Simulation summary

[HSE] Mo3In [Pm-3n]: computed band gap E_g = 0.00 eV
[HSE] Cu3AgGe2Se2Te4 [P1]: computed band gap E_g = 0.52 eV
[HSE] Al4PN3 [Pm-3m]: bulk modulus K = 203 GPa
[r²SCAN] HfSiO4 [I41/amd], under uniaxial strain of +0.5% in the [001] direction: cell volume per atom = 10.8 A^3/atom [measured: unstrained HfSiO4 (I41/amd): volume 10.73 Å³/atom (diffraction)]
[r²SCAN] ordered Sc0.25In0.5Ga0.25N [R3m]: cell volume per atom = 11.6 A^3/atom
[r²SCAN] YSc2In3Te6 [C2/m]: mean separation ⟨d⟩ between tellurium and its 6 closest neighbors = 3.193 Å
[PET-MAD-S 1.6+D3(BJ) (machine-learned potential)] BeZnS2 [Cm]: G_VRH = 49.02 GPa, isotropic Young's modulus in the Voigt–Reuss–Hill (VRH) scheme = 123.5 GPa, largest normal-mode wavenumber at the simulation cell's Brillouin-zone center = 584.0 cm⁻¹, Poisson's ratio (Voigt–Reuss–Hill average) = 0.260, polycrystalline P-wave velocity = 6.599 km s⁻¹, polycrystalline transverse sound velocity = 3.760 km s⁻¹
[GGA-PBEsol] ordered Rb0.5K0.5CdSb [P-3m1] (remark: without LO-TO splitting): highest phonon wavenumber at q = 0 (without LO–TO splitting) = 168 cm⁻¹
[GGA-PBEsol] TlSiP [R3m]: bulk modulus K = 63 GPa
[r²SCAN] Y2AlSi2 [Immm]: softest optical mode frequency at q = 0 (negative if unstable) = 143.6 cm⁻¹
[SG4] La3In2 [Immm]: cell volume per atom = 30.5 A^3/atom
[GGA-PBEsol] ZrHfMo [P3m1]: electrical resistivity at 300 K = 57.2 μΩ cm